DFT results

Q: What does r²SCAN give for a P_C center in diamond (C) (1 in 32)?
A: The a-axis lattice constant is 3.618 angstrom, the avg. dopant–NN distance (4 neighbors) is 1.714 angstrom and the per-atom volume change ΔV/V_0 is 4.697 %.

Q: What does GGA-PBE give for ZnCdO2 (P4/mmm)?
A: The a-axis lattice constant is 3.255 angstrom, the c is 4.586 angstrom, the density is 7.168 g/cm^3, the average nearest-neighbor distance is 2.293 angstrom and the shortest interatomic distance is 2.293 angstrom.

Task: estimate the GGA-PBE result for ordered Ga0.2Al0.8P (Cm, no. 8).
Answer: a-axis lattice constant 6.744 angstrom, b-axis lattice constant 3.893 angstrom and c 16.05 angstrom

Q: What does DFT-LDA give for GeN4Si2 (P2_1/m, no. 11)?
A: The a-axis lattice constant is 7.691 angstrom, the b-axis lattice constant is 2.946 angstrom, the c is 7.722 angstrom, the density is 4.036 g/cm^3, the average nearest-neighbor distance is 1.737 angstrom and the β (conventional cell) is 119.6 degrees.

Q: What does r²SCAN give for ordered W0.25Mo0.75N (P-6m2, no. 187)?
A: The a-axis lattice constant is 2.851 angstrom and the c is 11.46 angstrom.

Task: estimate the GGA-PBE result for ScAl2N3 (P-3m1).
Answer: a-axis lattice constant 3.508 angstrom and c 12.67 angstrom

Q: What does GGA-PBE give for Fe3Co2Ni (P-3m1)?
A: The a-axis lattice constant is 4.020 angstrom and the c is 4.934 angstrom.

Task: estimate the GGA-PBE result for Fe2O4Zn (I4_1/amd, no. 141).
Answer: a-axis lattice constant 5.964 angstrom and c 8.630 angstrom

Task: estimate the GGA-PBEsol result for a (100)-oriented film of O2Ti (about 12 Å thick).
Answer: a-axis lattice constant 3.739 angstrom, b-axis lattice constant 6.540 angstrom, average nearest-neighbor distance 1.843 angstrom and separation of the outermost nuclei along the surface normal 11.41 angstrom

Q: What does r²SCAN give for BaS2 (C2/c, no. 15)?
A: The a-axis lattice constant is 9.354 angstrom, the b-axis lattice constant is 4.785 angstrom and the c is 9.074 angstrom.
Experimentally, it has a = 9.299, b = 4.736, c = 8.993 Å (diffraction, on the paper's own axes).

Task: estimate the r²SCAN result for SiGe (P1).
Answer: a-axis lattice constant 3.927 angstrom, b-axis lattice constant 6.792 angstrom and c 10.38 angstrom

Q: What does GGA-PBE give for GeMg2O4 (P-3m1, no. 164)?
A: The a-axis lattice constant is 6.066 angstrom and the c is 4.993 angstrom.

Task: estimate the GGA-PBEsol result for a Se_Sb center in rock-salt SbY (Fm-3m, no. 225) (1 in 16).
Answer: a-axis lattice constant 6.098 angstrom, avg. dopant–NN distance (6 neighbors) 3.013 angstrom and per-atom volume change ΔV/V_0 -1.093 %

Task: estimate the r²SCAN result for an In_Al center in wurtzite AlN (1 in 18).
Answer: a-axis lattice constant 3.128 angstrom, c 5.022 angstrom, avg. dopant–NN distance (4 neighbors) 2.102 angstrom and per-atom volume change ΔV/V_0 2.468 %

Task: estimate the GGA-PBE result for O8Ru2TiW (Cmm2, no. 35).
Answer: a-axis lattice constant 6.706 angstrom, b-axis lattice constant 6.781 angstrom and c 5.740 angstrom

Q: What does GGA-PBEsol give for BaGaLiP2 (I-4m2, no. 119)?
A: The a-axis lattice constant is 3.967 angstrom, the c is 13.05 angstrom, the density is 4.464 g/cm^3, the average nearest-neighbor distance is 2.632 angstrom and the shortest interatomic distance is 2.454 angstrom.